Simulation summary

Ti2Mo2CN3 (space group Imm2) / WC / theoretical electronic band gap: 0.00 eV
ordered Ta0.6Nb0.4N (space group Amm2, orthorhombic), biaxial ε∥ = -1%, (001) plane / optB88-vdW / theoretical electronic band gap: 0.00 eV
IrTaBa2O6 (space group P4/mmm, tetragonal) / TPSS / theoretical electronic band gap: 0.00 eV
AlGa2N3 (space group Immm, orthorhombic), uniaxially strained by -1% along [100] / DFT-PBE / theoretical electronic band gap: 1.31 eV; vs measured: AlGa2N3 (alloy, P63mc): band gap 4.09 eV (film, photoluminescence peak)
TiFe2PbO6 (space group R3, rhombohedral) / DFT (LDA) / theoretical electronic band gap: 0.53 eV
WNbS3Se, sheet, -0.75% uniaxial strain in its plane, at right angles to a shortest lattice vector / DFT-PBE / theoretical electronic band gap: 0.00 eV
Hf3TaSi3Ge (space group Pm, monoclinic) / rSCAN / theoretical electronic band gap: 0.00 eV
ordered Hg0.5Zn0.5S (space group P3m1, trigonal) / GW (G0W0@PBE) / theoretical electronic band gap: 0.91 eV